Computed values

CuGaSeTe (I2_12_12_1, orthorhombic), +1% biaxial strain parallel to (001) / DFT-LDA (remark: without LO-TO splitting) / highest-frequency Γ mode without LO–TO splitting 224 cm⁻¹
BiSbSe2Te (R3m, rhombohedral) / optB88-vdW (remark: without LO-TO splitting) / highest-frequency Γ mode without LO–TO splitting 171 cm⁻¹ [measured: highest zone-centre phonon 186.6 cm⁻¹ (5 K, polarised Raman scattering)]
W3Ti2 (C2/m, monoclinic) / PET-MAD-S 1.6 (machine-learned potential) (remark: without LO-TO splitting) / highest-frequency Γ mode without LO–TO splitting 260 cm⁻¹
Ca2InVO6 (P2_1/c, monoclinic) / CHGNet 0.3.0 (machine-learned potential) (remark: without LO-TO splitting) / highest-frequency Γ mode without LO–TO splitting 664 cm⁻¹
Cd2SeTe (R3m, rhombohedral), +3% biaxial strain parallel to (0001) / Stillinger-Weber (force field) (remark: without LO-TO splitting) / highest-frequency Γ mode without LO–TO splitting 232 cm⁻¹
CdZnO2 (P3m1), +2.4% biaxial strain in the (0001) plane / DFT (PBE) (remark: without LO-TO splitting) / highest-frequency Γ mode without LO–TO splitting 502 cm⁻¹
ScGa2AlO6 (R3, rhombohedral) / DFT (PBE) (remark: without LO-TO splitting) / highest-frequency Γ mode without LO–TO splitting 657 cm⁻¹
2H-WS2 (P6_3/mmc, hexagonal) / GFN1-xTB (tight binding) (remark: doubtful: it relaxed to a cell whose proportions differ from the given one's by over 8%; without LO-TO splitting) / highest-frequency Γ mode without LO–TO splitting 450 cm⁻¹ [measured: highest zone-centre phonon 438 cm⁻¹ (at 300 K, by infrared reflectance, on a pressed pellet)]
SnSiO4 (C2) / MACE-MPA-0 (machine-learned potential) (remark: without LO-TO splitting) / highest-frequency Γ mode without LO–TO splitting 1107 cm⁻¹
HLuO2 (Pmn2_1, orthorhombic) / DFT (PBEsol) (remark: without LO-TO splitting) / highest-frequency Γ mode without LO–TO splitting 2658 cm⁻¹
PtGeAs (F-43m, cubic) / DFT-LDA (remark: without LO-TO splitting) / highest-frequency Γ mode without LO–TO splitting 167 cm⁻¹
TiSe2, atomically thin sheet, under an in-plane biaxial strain of +1.5% / DFT (PBEsol) (remark: without LO-TO splitting) / highest-frequency Γ mode without LO–TO splitting 299 cm⁻¹